Calculated properties

Li₂CdZnAs₂ [R3m] was studied in PET-MAD-S 1.6 (machine-learned potential), where its mean atomic volume equals 19 Å3/atom. Within SG4, ZrPdAg [I4mm] is found to have a mean atomic volume of 17 Å3/atom. ZrRu₂Ge [Fm3̄m] was studied in GGA-PBEsol, where its mean atomic volume equals 15 Å3/atom. Zn₃CdGa₂P₂N₈ [P1] was studied in r²SCAN, where its mean atomic volume equals 11 Å3/atom. Within r²SCAN+D3(BJ)-ATM, Rb2Li2MgZnSe4 [C222] is found to have a mean atomic volume of 25 Å3/atom. Within CHGNet 0.3.0 (machine-learned potential), tungsten diarsenide (WAs₂) [C2/m] (-0.5% (001) biaxial strain) is found to have a mean atomic volume of 17 Å3/atom. Al₃Ni₂ [Cmmm] was studied in r²SCAN, where its mean atomic volume equals 13 Å3/atom. CsScMnCl₆ [P312] was studied in r²SCAN, where its mean atomic volume equals 32 Å3/atom. LiH₄WNS₄ [I4̄] was studied in r²SCAN+rVV10, where its mean atomic volume equals 17 Å3/atom. LaTeO₃F [P1̄] (uniaxial strain ∥ [100]: -0.5%) was studied in r²SCAN, where its mean atomic volume equals 19 Å3/atom. Within PET-OMAD-S (machine-learned potential), La₂SeO₅ [Aem2] (2 GPa) is found to have a mean atomic volume of 16 Å3/atom. MgSnPAs [R3m] was studied in r²SCAN-L, where its mean atomic volume equals 26 Å3/atom. MnFe₂Al₃ [P4/mmm] was studied in r²SCAN, where its mean atomic volume equals 12 Å3/atom. Within rev-vdW-DF2, ScTiP2 [P4/mmm] is found to have a mean atomic volume of 17 Å3/atom. Within PET-OMat-S (machine-learned potential), CoIr₃Sb₄Te₄ [R3] (-2.4% (0001) biaxial strain) is found to have a mean atomic volume of 21 Å3/atom. Within PBEsol+D3, KNa₂ZnH₅ [Immm] is found to have a mean atomic volume of 12 Å3/atom. Li₂GeSe₃ [Imm2] was studied in LDA, where its mean atomic volume equals 22 Å3/atom. Within SCAN, SrMg₃S₄ [P4/mmm] is found to have a mean atomic volume of 20 Å3/atom. Within LDA, burnt lime (CaO) [P6₃/mmc] is found to have a mean atomic volume of 13 Å3/atom. As measured, CaO (Fm-3m) has a volume of 13.95 Å³/atom (298 K, diffraction). Within LDA, ScBC [P63/mmc] is found to have a mean atomic volume of 8 Å3/atom. Within r²SCAN, InAl₆Sb₃As₄ [C2/m] (2 GPa) is found to have a mean atomic volume of 21 Å3/atom. Sc₃RhAl₃Sn₂ [P6̄2m] was studied in PET-OMat-S (machine-learned potential), where its mean atomic volume equals 20 Å3/atom. Be2Zn2SeS3 [Cm] was studied in r²SCAN, where its mean atomic volume equals 18 Å3/atom. Tl2HfCl2Br4 [C2/m] was studied in GGA-PBEsol, where its mean atomic volume equals 30 Å3/atom.